Crystal & Space group & Case & Method & Remark & Result & measured \\
\hline
TaTi$_2$Se$_4$Te$_2$ & P3m1 & (0001) biaxial strain, ε = +1% & rMS-RPBEl & doubtful: the average over energy may be far from the value at the Fermi level itself, and can even change the other way & density of states within about 0.2 eV of the Fermi level 0.699 states/eV per atom & - \\
ordered Hf$_{0.5}$Zr$_{1.5}$PbAs & P3m1 & with the lattice vectors of HfZr$_3$Sb$_2$As$_2$ & r²SCAN-L & - & density of states within about 0.2 eV of the Fermi level 0.824 states/eV per atom & - \\
MnPtCoAl & F-43m & - & r2SCAN & - & formation energy -0.73 eV/atom & - \\
NbC & P-6m2 & - & r2SCAN & - & density 7.508 g/cm³; mean distance to the nearest neighbour 2.274 Å; lattice constant a 3.059 Å; lattice constant c 2.864 Å; shortest distance from Nb to another atom 2.274 Å & NbC (Fm-3m): density = 7.78 g/cm³ (theoretical density) \\
In4Bi & C2/m & - & PBEsol & - & volume 27.0 Å³/atom & - \\
AgF$_2$ & Immm & (010) biaxial strain, ε = +1.5% & vdW-DF-cx & - & volume 14.1 Å³/atom & unstrained AgF2 (Pbca): volume = 13.80 Å³/atom (diffraction) \\
BeMg$_2$SSe$_2$ & Imm2 & - & r2SCAN & - & volume 21.8 Å³/atom & - \\
Rh$_6$AgCu & C2/m & - & r2SCAN & - & density of states within about 0.2 eV of the Fermi level 1.160 states/eV per atom & - \\
TaPtSi & F-43m & - & PET-OMat-S (machine-learned potential) & - & volume 17.9 Å³/atom & - \\
LaB$_4$C$_4$ & P-6m2 & - & HSE06 & - & density of states within about 0.2 eV of the Fermi level 0.293 states/eV per atom & - \\
TaPd$_7$ & Fm-3m & - & PBEsol+SOC & - & density of states within about 0.2 eV of the Fermi level 0.811 states/eV per atom & - \\
Ga$_3$NAs$_2$ & I-4m2 & (001) biaxial strain, ε = +0.8% & HSE06 & - & calculated smallest direct gap 0.330 eV & - \\
HgCdZnSe$_3$ & Imm2 & - & PBEsol+D3(BJ) & - & volume 25.5 Å³/atom & - \\
PoSe$_3$ & Im-3m & biaxially strained by +2.25% in the (001) plane, cell otherwise fixed & MS0 & doubtful & energy relative to the unstrained cell 11.23 meV/atom & - \\
Sc$_2$PdZn & Fm-3m & - & r2SCAN & doubtful: differences from other cells or methods may come from unequal k-meshes, smearings or other settings; without LO-TO splitting & highest zone-center phonon frequency 231 cm-1 & - \\
Fe3Sn2 & R-3m & +3% biaxial strain in the (0001) plane, other dimensions held & PBEsol & - & density of states within about 0.2 eV of the Fermi level 0.557 states/eV per atom; spin polarisation near the Fermi level 10.76 %; largest spin moment on one atom 2.115 μB; energy relative to the unstrained cell 24.82 meV/atom; mean in-plane stress, positive in tension 7.995 GPa & unstrained Fe3Sn2 (R-3m): ordered moment = 2.1 μB (single crystal, for Fe, 5 K, saturation magnetization per Fe) \\
Na$_3$WO$_4$ & I-42m & - & PBEsol & - & formation energy -1.86 eV/atom & - \\
Ti4TaCrC4 & P3m1 & - & PBEsol & - & density of states within about 0.2 eV of the Fermi level 0.521 states/eV per atom; spin polarisation near the Fermi level -10.50 % & - \\
La$_3$Zn$_4$Sn$_2$ & C2/m & - & WC & - & density of states within about 0.2 eV of the Fermi level 0.617 states/eV per atom & - \\
MgCrBr$_6$ & R-3 & - & PBEsol & - & density of states within about 0.2 eV of the Fermi level 0.505 states/eV per atom; spin polarisation near the Fermi level 90.15 %; largest spin moment on one atom 2.473 μB & - \\
AgIn5 & Cmmm & -0.8% biaxial strain in the (100) plane & PET-OMat-S (machine-learned potential) & doubtful: it relaxed to a cell whose proportions differ from the given one's by over 8% & volume 25.5 Å³/atom & - \\
CoPt$_7$ & Fm-3m & - & HSE06 & - & density of states within about 0.2 eV of the Fermi level 0.546 states/eV per atom; spin polarisation near the Fermi level -35.32 %; largest spin moment on one atom 2.521 μB & - \\
SrVS3 & Pm-3m & on the lattice of SrSiS3 & PBEsol+SOC & - & density of states within about 0.2 eV of the Fermi level 0.589 states/eV per atom; largest spin moment on one atom 0.130 μB; largest orbital moment on one atom, in size 0.006 μB & - \\
Ru$_2$Al$_3$ & I4/mmm & (001) biaxial strain, ε = -0.5% & PBEsol+SOC & - & calculated band gap 0.00 eV & - \\